Simulation summary

ZrNbZn6 (Cmmm), P4/mmm order by DFT (PBEsol) -> volume per atom 15.3 Å³ per atom
corundum-type Mg4Ta2O9 (P-3c1), +1.5% biaxial strain in the (0001) plane, other dimensions held by B3LYP -> calculated band gap Eg 6.14 eV
CuCd₆ (R3̄) by DFT (PBEsol) -> density of states N(E) averaged over approximately EF ± 0.2 eV 0.293 states/eV per atom
ZrS₂I₂ (P1̄), (001) biaxial strain, ε = +0.5% by r2SCAN+D3(BJ) -> volume per atom 31.2 Å³ per atom
C₄H₉Cl₂F₃O₃PSSb (P2₁/c) by HISS+SOC -> calculated smallest valence-to-conduction band gap at the same k-point 5.610 eV, mh* (harmonic average over directions) 3.527 m_0
methane (I4̄3m), P = 0.5 GPa by HSE06+D3 (remark: doubtful: two programs disagree under rVV10) -> lowest zone-center optical phonon frequency (negative if imaginary) 175.5 1/cm
BiGaNi₂Hf₂ (P4̄m2), using the Hf₂Pt₂GaBi cell parameters by r2SCAN meta-GGA -> compression modulus 65 GPa
Sr2GeO4 (P21/c) by HSE06 hybrid DFT -> a 5.867 Å, cell length b 7.232 Å, c lattice constant 11.11 Å, volumetric mass density 4.927 g/cm3, mean nearest-neighbor separation 1.953 Å, angle between the a and c axes of the conventional cell 116.9 degrees
carbon disulphide (Cmce), (010) biaxial strain, ε = +1.5% by HSE06+BSE -> binding energy of the first direct exciton 2.925 eV, EX (lowest bright state) 3.444 eV
Bi₂NiLa (P4/nmm) by MACE-MPA-0 (machine-learned potential) -> lowest zone-center optical phonon frequency (negative if imaginary) -59.77 1/cm
Al₄MgLa (F4̄3m) by r2SCAN meta-GGA -> volume per atom 20.7 Å³ per atom
SrCuSeF (P4/nmm), -0.75% biaxial strain in the (001) plane by MS2 -> photon energy at which the absorption coefficient reaches 10 μm⁻¹ 2.882 eV, reflectance R at λ = 589 nm 21.67 %, refractive index n (λ = 589 nm) 2.734, extinction coefficient at 589 nm 0.136, refractive index n (λ = 193 nm) 2.773, extinction coefficient at 193 nm 1.767
FePd2Ni (P2/m) by vdW-DF-C09 (remark: without LO-TO splitting) -> highest Γ-point phonon frequency 280 1/cm
AuLi₃S₂ (R32) by r2SCAN meta-GGA -> electron effective mass m* 0.60 m_0
InRu₂Pa (Fm3̄m), (001) biaxial strain, ε = +0.8% by DFT (PBEsol) (remark: doubtful: the average over energy may be far from the value at the Fermi level itself, and can even change the other way) -> density of states N(E) averaged over approximately EF ± 0.2 eV 0.983 states/eV per atom, Fermi-surface average of vF 1.419 10⁵ m/s
SiGe (P6̄m2), (101̄0) biaxial strain, ε = +1.5% by HSE06 hybrid DFT -> c lattice constant 13.03 Å, volumetric mass density 3.834 g/cm3, mean nearest-neighbor separation 2.400 Å, shortest Ge–X distance (X in the first shell) 2.402 Å, largest Ge–ligand distance in the first coordination shell 2.506 Å, ε⊥ (normal to the (101̄0) plane) -0.620 %
dinickel boride (Immm), P = 4 GPa by r2SCAN meta-GGA -> volume per atom 9.2 Å³ per atom [experimental value: Ni2B (I4/mcm) at ambient pressure: volume = 8.82 Å³/atom (diffraction)]
Al₅Ir₂Co₂Rh (P4/mmm), using the RhCo₂Ni₂Al₅ cell parameters by LAK -> calculated band gap Eg 0.00 eV
TiLi₂Br₆ (P3̄1m) by HSE06+D3(BJ) -> calculated smallest valence-to-conduction band gap at the same k-point 2.584 eV, mh* (harmonic average over directions) 0.851 m_0
GaB₂P₃ (Imm2) by DFT (PBEsol) -> mh* (harmonic average over directions) 0.276 m_0, Voigt–Reuss–Hill shear modulus 104.5 GPa, VRH-averaged elastic modulus E 248.3 GPa, Poisson's ratio νH in the Hill approximation 0.188, empirically predicted hardness HV 15.78 GPa
SnRhHfLi (F4̄3m) by MACE-MPA-0 (machine-learned potential) -> lowest zone-center optical phonon frequency (negative if imaginary) 154.8 1/cm
Nb2Ni (Fmmm), Fmm2 order by r2SCAN+rVV10 -> volume per atom 15.3 Å³ per atom
cesium auride (Pm3̄m) by PBE0@PBE -> calculated smallest valence-to-conduction band gap at the same k-point 2.194 eV
AgRuF₆ (P3̄1c), P = 10 GPa by HSE06 hybrid DFT -> ΔV/V0 -29.87 %
IrCo₂Nb (Fm3̄m) by PET-OMat-S (machine-learned potential) -> lowest zone-center optical phonon frequency (negative if imaginary) 86.22 1/cm
AlRbI₄O₁₂ (C2) by DFT (PBEsol) -> calculated smallest valence-to-conduction band gap at the same k-point 3.160 eV
Zn4SeTe2S (Cm), -0.8% uniaxial strain along [001] by optB88-vdW -> calculated band gap Eg 1.01 eV
BaAu2F12 (P-4m2) by HSE06+D3 -> calculated smallest valence-to-conduction band gap at the same k-point 4.121 eV
Cd2Ta2O7 (C2/m) by SG4 -> calculated band gap Eg 3.18 eV [experimental value: Cd2Ta2O7 (Fd-3m): band gap = 3.35 eV]
Ti₅Sc₃P₈ (R3̄m) by PET-OMat-S (machine-learned potential) -> Voigt–Reuss–Hill shear modulus 64.98 GPa, VRH-averaged elastic modulus E 164.5 GPa, C11 198.7 GPa, C12 63.00 GPa, C13 88.03 GPa, C33 176.7 GPa
iron chromium sulfide (Fd3̄m), +1% uniaxial strain parallel to [001] by DFT (PBEsol) -> volume per atom 16.4 Å³ per atom [experimental value: unstrained FeCr2S4 (Fd-3m): volume = 17.83 Å³/atom (diffraction)]
Pt₄BSi (C2/m) by MACE-MPA-0 (machine-learned potential) (remark: without LO-TO splitting) -> highest Γ-point phonon frequency 452 1/cm